At the PET-OMAD-S (machine-learned potential) level, a (100)-oriented orthorhombic Cu2Ti surface (No. 63) (7.9-Å-thick slab) shows a surface energy of 2.19 J/m². According to PBEsol, tetragonal C5HfNbTi3 (No. 107) has an elastic constant C33 of 576.1 GPa, an elastic constant C44 of 182.5 GPa, a Poisson's ratio (Hill average) of 0.206, a longitudinal speed of sound in a polycrystal of 8.493 km/s, a transverse speed of sound in a polycrystal of 5.168 km/s and an elastic Debye temperature of 772.6 K. At the HSEsol level, monoclinic BHO4Zn2 (No. 4) shows a calculated widest gap near the Fermi level of 4.795 eV and a calculated gap between filled and empty levels of 4.795 eV. Measurements on it find a band gap of 5.33 eV (powder, 295 K, diffuse reflectance). At the r²SCAN+D3(BJ) level, a sheet of HfTaSe2Te2 (C2/m) (2 layers) shows a cleavage energy of 0.42 J/m². According to MACE-MPA-0 (machine-learned potential), hexagonal CrPt3 (No. 194) has a bulk modulus of 231 GPa. According to r²SCAN+rVV10, tetragonal AlCl4F4Rb2Sc (No. 139) (remark: doubtful: it includes the strain energy of another functional's geometry) has a formation energy of -3.09 eV per atom. At the HSE06 level, the (101) surface of Ti5AlSb2 (I4/mcm) (11.5 Å film) (remark: doubtful: it includes the strain energy of another functional's geometry) shows a surface energy of 1.71 J/m². At the r2SCAN level, a neutral Ga vacancy in InGaNAs (Pmm2) (32-atom cell, from the pure elements) shows a formation energy of 1.71 eV. According to r2SCAN, rhombohedral AgNiPd3Sn (No. 160) (remark: doubtful: the cell and its end members may not have kept one structure) has an energy of mixing from AgNi4Sn and AgPd4Sn in the F-43m structure of -20.37 meV/atom. According to HSE06, the (100) surface of Cs3VO2S2 (Imm2) (16.3 Å film) has a calculated band gap of 3.24 eV. At the LDA level, a (110)-oriented orthorhombic ordered InP0.5Sb0.5 surface (No. 38) (9.1-Å-thick slab) shows a calculated band gap of 0.00 eV. At the PBEsol level, a (001)-oriented beta-BiFeO3 surface (No. 62) (5.4-Å-thick slab) (remark: not the ground state) shows a largest spin moment on one atom of 3.078 μB. According to MACE-MPA-0 (machine-learned potential), a (11-20)-oriented rhombohedral AgCu2Ni surface (No. 160) (3.9-Å-thick slab) has a surface energy of 1.29 J/m². According to r2SCAN, an atomically thin sheet of monoclinic HfPt3S8 (No. 12) (2 monolayers) has a mean electron effective mass of 0.31 electron masses. At the rVV10 level, a tantalum atom occupying a tungsten lattice site in monoclinic F8OW2 (No. 12) (1 of 6 replaced) shows a substitution energy of -3.54 eV. According to HSE06, orthorhombic Ga2SrZn (No. 63) has a calculated band gap of 0.00 eV.